First-principles data

Task: estimate the PBE+D3(BJ) result for a Ge-on-Ga substitution in InGaS2 in R3m (site fraction 1/7).
Answer: calculated largest eigenvalue gap in the neighborhood of the Fermi level 0.556 eV and calculated gap between the highest occupied and lowest unoccupied levels 0.000 eV

Task: estimate the SevenNet-l3i5 (machine-learned potential) result for P substituting for Sb in HgSb2O6 in P-31m (1 in 6).
Answer: ΔE_sub -1.16 eV

Q: What does DFT (PBEsol) give for neutral Si on the Ni site in CoNiSi4 in Pmmn (pure-element reservoirs, 24-atom supercell)?
A: The defect formation enthalpy ΔHf is 3.25 eV.

Q: What does DFT (LDA) give for HfZr3O4S2Te2 in P1?
A: The average distance from Hf to its 3 nearest neighbors is 2.071 angstrom.

Q: What does r²SCAN+rVV10 give for a sheet of Hf2TeSe3 in P-3m1 (2 layers)?
A: The ionization potential (IP) is 5.29 eV.

Q: What does DFT (PBEsol) give for the neutral B interstitial in Nb2C (niobium subcarbide) in Pnma (periodic cell with 24 atoms)?
A: The density of states N(E) averaged over approximately EF ± 0.4 eV is 0.407 states/eV per atom.

Task: estimate the DFT (r2SCAN) result for a (11-20)-oriented CaAlAs surface in P3m1 (7.9-Å-thick slab).
Answer: ionization potential (IP) 3.34 eV

Q: What does revPBE give for TaCuS2 in P63mc?
A: The density of states N(E) averaged over approximately EF ± 0.4 eV is 0.041 states/eV per atom.

Task: estimate the PBE+D3(BJ) result for a (0 1 0)-oriented Al2InGa2P3As2 surface in Cm (8.0-Å-thick slab).
Answer: electron affinity (EA) 3.92 eV

Task: estimate the SCAN result for a (1 0 0)-oriented In4GaAs5 surface in Imm2 (6.5-Å-thick slab) (remark: doubtful: it includes the strain energy of another functional's geometry).
Answer: γ_surf 0.61 J m-2

Task: estimate the DFT (LDA) result for an atomically thin sheet of HfTe2 (hafnium ditelluride) in P-3m1 (4L).
Answer: E_vac − EF 5.01 eV

Task: estimate the DFT (LDA) result for a neutral Pt vacancy in L12 YPt3 in Pm-3m (32-atom cell).
Answer: density of states N(E) averaged over approximately EF ± 0.4 eV 0.572 states/eV per atom

Q: What does DFT (PBEsol) give for Ta3HfMn2Sb2 in Pm (remark: doubtful: it includes the strain energy of another functional's geometry)?
A: The mixing energy relative to Ta3Mn3Sb2 and Ta3Hf3Sb2 in the Pmm2 structure is -52.37 meV atom⁻¹.

Q: What does DFT (PBE) give for a (1 0 0)-oriented PbCaO2 surface in Pmma (7.4-Å-thick slab)?
A: The calculated minimum direct energy gap is 1.438 eV.

Q: What does DFT (r2SCAN) give for chalcopyrite BeSiAs2?
A: The unit-cell parameter a is 5.338 angstrom, the lattice constant c is 10.65 angstrom, the theoretical density is 4.091 g cm⁻³, the mean nearest-neighbor separation is 2.285 angstrom and the minimum nearest-neighbour distance is 2.259 angstrom.

Q: What does DFT (LDA) give for Y2In2AlN5 in Imm2 (remark: doubtful)?
A: The hole eff. mass (directional harmonic avg.) is 0.542 mₑ.

Task: estimate the DFT (r2SCAN) result for Al3Cu in Pm-3m.
Answer: density of states N(E) averaged over approximately EF ± 0.4 eV 0.346 states/eV per atom

Task: estimate the DFT (PBE) result for Mo in Im-3m.
Answer: density of states N(E) averaged over approximately EF ± 0.4 eV 0.675 states/eV per atom

Task: estimate the DFT (PBEsol) result for a (0 1 0)-oriented CrB-type zirconium monosilicide surface (14.9-Å-thick slab).
Answer: E_vac − EF 3.30 eV

Q: What does DFT (PBEsol) give for a (1 0 0)-oriented TaNbSb2 surface in Imm2 (3.7-Å-thick slab)?
A: The mean nearest-neighbor separation is 2.736 angstrom, the extent of the slab's atomic coordinates along the surface normal is 5.174 angstrom and the minimum nearest-neighbour distance is 2.676 angstrom.

Task: estimate the SCAN result for a (0 1 0)-oriented Ga3P2As surface in Imm2 (17.8-Å-thick slab).
Answer: ionization potential (IP) 5.36 eV

Q: What does DFT (PBE) give for cubic strontium stannate?
A: The V/N is 13.9 Å3/atom.
In the lab, SrSnO3 (Pnma) shows a volume of 13.13 Å³/atom (diffraction).

Q: What does DFT (PBEsol) give for a neutral vacant O site (site 2 of 3) in Mg2Zn3O5 in Imm2 (pure-element reservoirs, 30-atom supercell)?
A: The defect formation enthalpy ΔHf is 4.82 eV.

Q: What does SevenNet-l3i5 (machine-learned potential) give for K3RbTa4O12 in C2?
A: The V/N is 16.6 Å3/atom.

Task: estimate the MACE-MPA-0 (machine-learned potential) result for ScGaN2 in P4/mmm.
Answer: V/N 10.8 Å3/atom

Task: estimate the DFT (PBEsol) result for a neutral vacant Si site in SiC (silicon carbide) in P63/mmc (periodic cell with 36 atoms).
Answer: average outward movement of the atoms coordinating the defect site 0.065 angstrom and largest host-atom relaxation distance 0.428 angstrom

Q: What does DFT (PBE) give for a (0 1 0)-oriented HfTiSi2 surface in P21/m (3.7-Å-thick slab)?
A: The E_vac − EF is 4.24 eV.

Task: estimate the PW91 result for a neutral In vacancy in InGaAl2O6 in R3 (40-atom cell, from the pure elements) (remark: doubtful: it includes the strain energy of another functional's geometry).
Answer: defect formation enthalpy ΔHf 7.46 eV

Task: estimate the DFT (r2SCAN) result for an atomically thin sheet of ScSbSe2Te in R3m (number of layers: 1) (remark: doubtful: it includes the strain energy of another functional's geometry).
Answer: formation enthalpy -0.89 eV per atom

Task: estimate the DFT (r2SCAN) result for Mg2Zn3CdO6 in Cm.
Answer: formation enthalpy -1.93 eV per atom

Q: What does DFT (PBEsol) give for a (1 1 1)-oriented L12 Fe3Pt surface (8.5-Å-thick slab)?
A: The mean nearest-neighbor separation is 2.582 angstrom, the extent of the slab's atomic coordinates along the surface normal is 6.383 angstrom and the minimum nearest-neighbour distance is 2.558 angstrom.

Task: estimate the DFT (PBE) result for the (10-10) surface of wurtzite AlAs in P63mc (13.9 Å film) (remark: doubtful: it includes the strain energy of another functional's geometry).
Answer: γ_surf 0.67 J m-2